Computed values

Sn3S5Se (space group P31m, trigonal) / r²SCAN+D3(BJ) / unit-cell parameter a 6.384 Å / c lattice constant 6.016 Å / crystallographic density Dx 4.655 g/cc / mean nearest-neighbour (NN) spacing 2.578 Å / smallest first-neighbour distance of tin 2.564 Å / distance from Sn to its farthest first-shell neighbor 2.681 Å
VIr3Al2 (space group P4/mmm, tetragonal) / DFT (r2SCAN) / unit-cell parameter a 2.869 Å / c lattice constant 9.858 Å / crystallographic density Dx 13.95 g/cc / mean nearest-neighbour (NN) spacing 2.593 Å / V–neighbour distance averaged over the 12 closest atoms 2.743 Å
CdZn3SeTe3 (space group Amm2, orthorhombic), (010) biaxial strain, ε = -0.5% / DFT (r2SCAN) / unit-cell parameter a 4.309 Å / lattice parameter b 8.664 Å / c lattice constant 12.19 Å / crystallographic density Dx 5.622 g/cc / mean nearest-neighbour (NN) spacing 2.575 Å / smallest first-neighbour distance of cadmium 2.656 Å
B2CS (space group I-42d, tetragonal) / DFT (r2SCAN) / unit-cell parameter a 4.148 Å / c lattice constant 8.201 Å / crystallographic density Dx 3.092 g/cc / mean nearest-neighbour (NN) spacing 1.726 Å
Nb2Co (space group I4/mcm, tetragonal), (110) biaxial strain, ε = +3% / DFT (r2SCAN) / unit-cell parameter a 6.061 Å / c lattice constant 5.150 Å / crystallographic density Dx 8.613 g/cc / mean nearest-neighbour (NN) spacing 2.596 Å / smallest first-neighbour distance of niobium 2.565 Å / distance from Nb to its farthest first-shell neighbor 3.293 Å
Cu3NbSe3Te (space group R3m, rhombohedral) / DFT (r2SCAN) / unit-cell parameter a 8.189 Å / c lattice constant 9.767 Å / crystallographic density Dx 5.692 g/cc / mean nearest-neighbour (NN) spacing 2.464 Å
Mg2C (space group Fm-3m) / DFT (r2SCAN) / unit-cell parameter a 5.422 Å / crystallographic density Dx 2.526 g/cc / mean nearest-neighbour (NN) spacing 2.348 Å / smallest first-neighbour distance of magnesium 2.348 Å / distance from Mg to its farthest first-shell neighbor 2.348 Å [experimental value: density 2.503 g/cm³ (cubic)]
Mg2Hg2Se3Te (space group P3m1, trigonal), (0001) biaxial strain, ε = -1% / DFT (r2SCAN) / unit-cell parameter a 4.339 Å / c lattice constant 14.36 Å / crystallographic density Dx 5.774 g/cc / mean nearest-neighbour (NN) spacing 2.629 Å / smallest first-neighbour distance of selenium 2.569 Å / distance from Se to its farthest first-shell neighbor 2.677 Å
GaB4P4Sb (space group I-4) / DFT (r2SCAN) / unit-cell parameter a 7.647 Å / c lattice constant 4.876 Å / crystallographic density Dx 4.177 g/cc / mean nearest-neighbour (NN) spacing 2.045 Å
AgScAu2Si2 (space group Amm2, orthorhombic) / DFT (r2SCAN) / unit-cell parameter a 6.556 Å / lattice parameter b 4.301 Å / c lattice constant 7.474 Å / crystallographic density Dx 9.503 g/cc / mean nearest-neighbour (NN) spacing 2.636 Å / Ag–neighbour distance averaged over the 14 closest atoms 3.096 Å
Sn3SiGe4 (space group Cm, monoclinic), at 1 gigapascals / DFT (r2SCAN) / unit-cell parameter a 14.06 Å / lattice parameter b 4.196 Å / c lattice constant 7.304 Å / crystallographic density Dx 5.277 g/cc / mean nearest-neighbour (NN) spacing 2.518 Å / smallest first-neighbour distance of germanium 2.459 Å
SrMnGe (space group P4/nmm), +2% uniaxial strain along [001] / DFT (PBEsol) / unit-cell parameter a 3.959 Å / c lattice constant 9.218 Å / crystallographic density Dx 4.947 g/cc / mean nearest-neighbour (NN) spacing 2.663 Å / smallest first-neighbour distance of germanium 2.419 Å / distance from Ge to its farthest first-shell neighbor 2.419 Å [experimental value: unstrained SrMnGe (P4/nmm): a = 4.4, c = 7.52 Å (diffraction)]
LaAuO2 (space group R-3m, rhombohedral), at 12 gigapascals / DFT (r2SCAN) / unit-cell parameter a 3.736 Å / c lattice constant 17.53 Å / crystallographic density Dx 8.650 g/cc / mean nearest-neighbour (NN) spacing 2.061 Å / smallest first-neighbour distance of lanthanum 2.361 Å / distance from La to its farthest first-shell neighbor 2.361 Å
KNaNb2O6 (NKN) (space group R3m, rhombohedral) / DFT (r2SCAN) / unit-cell parameter a 5.634 Å / c lattice constant 13.89 Å / crystallographic density Dx 4.486 g/cc / mean nearest-neighbour (NN) spacing 2.040 Å [experimental value: K0.5Na0.5NbO3 (alloy, Amm2): density 4.46 g/cm³ (hot-pressed, dense ceramic)]
Ag2SiSe3 (space group P21/c), -1.2% uniaxial strain along [010] / hybrid DFT (HSE06) / unit-cell parameter a 6.972 Å / lattice parameter b 6.918 Å / c lattice constant 14.00 Å / crystallographic density Dx 5.354 g/cc / mean nearest-neighbour (NN) spacing 2.401 Å / smallest first-neighbour distance of silicon 2.242 Å
Fe3Ga (space group Immm, orthorhombic) / DFT (r2SCAN) / unit-cell parameter a 3.073 Å / lattice parameter b 4.026 Å / c lattice constant 7.916 Å / crystallographic density Dx 8.046 g/cc / mean nearest-neighbour (NN) spacing 2.475 Å / smallest first-neighbour distance of iron 2.456 Å
TiWS2Te2 (space group P-6m2, hexagonal) / r²SCAN+rVV10 / unit-cell parameter a 3.438 Å / c lattice constant 13.08 Å / crystallographic density Dx 6.835 g/cc / mean nearest-neighbour (NN) spacing 2.592 Å / smallest first-neighbour distance of tellurium 2.711 Å / distance from Te to its farthest first-shell neighbor 2.711 Å
MgGa2GeN4 (space group I-42m, tetragonal), uniaxial strain ε = -0.5% along [001] / hybrid DFT (HSE06) / unit-cell parameter a 4.580 Å / c lattice constant 8.765 Å / crystallographic density Dx 5.281 g/cc / mean nearest-neighbour (NN) spacing 1.909 Å / smallest first-neighbour distance of magnesium 2.060 Å / distance from Mg to its farthest first-shell neighbor 2.060 Å
Cd2Hg2SeS2Te (space group Pm), -2% uniaxial strain along [010] / DFT (r2SCAN) / unit-cell parameter a 7.112 Å / lattice parameter b 4.256 Å / c lattice constant 7.569 Å / crystallographic density Dx 6.499 g/cc / mean nearest-neighbour (NN) spacing 2.606 Å / smallest first-neighbour distance of tellurium 2.789 Å
HgZn4S5 (space group I-4), +0.8% biaxial strain in the (001) plane / DFT (r2SCAN) / unit-cell parameter a 8.740 Å / c lattice constant 5.446 Å / crystallographic density Dx 4.970 g/cc / mean nearest-neighbour (NN) spacing 2.362 Å / smallest first-neighbour distance of zinc 2.339 Å / distance from Zn to its farthest first-shell neighbor 2.351 Å
V5Cu (space group Cmmm, orthorhombic) / DFT (r2SCAN) / unit-cell parameter a 4.282 Å / lattice parameter b 12.02 Å / c lattice constant 3.023 Å / crystallographic density Dx 6.794 g/cc / mean nearest-neighbour (NN) spacing 2.492 Å
GeSi7 (space group P-4m2, tetragonal), uniaxial strain ε = -4.5% along [001] / DFT (r2SCAN) / unit-cell parameter a 3.916 Å / c lattice constant 10.43 Å / crystallographic density Dx 2.795 g/cc / mean nearest-neighbour (NN) spacing 2.348 Å / smallest first-neighbour distance of germanium 2.374 Å / distance from Ge to its farthest first-shell neighbor 2.374 Å
YP5 (yttrium pentaphosphide) (space group P21/m, monoclinic), uniaxial strain ε = +1.6% along [010] / hybrid DFT (HSE06) / unit-cell parameter a 4.926 Å / lattice parameter b 9.535 Å / c lattice constant 5.331 Å / crystallographic density Dx 3.307 g/cc / mean nearest-neighbour (NN) spacing 2.297 Å / smallest first-neighbour distance of yttrium 2.937 Å
MnCo5P (space group P4/mmm, tetragonal) / DFT (PBEsol) / unit-cell parameter a 3.505 Å / c lattice constant 5.995 Å / crystallographic density Dx 8.582 g/cc / mean nearest-neighbour (NN) spacing 2.260 Å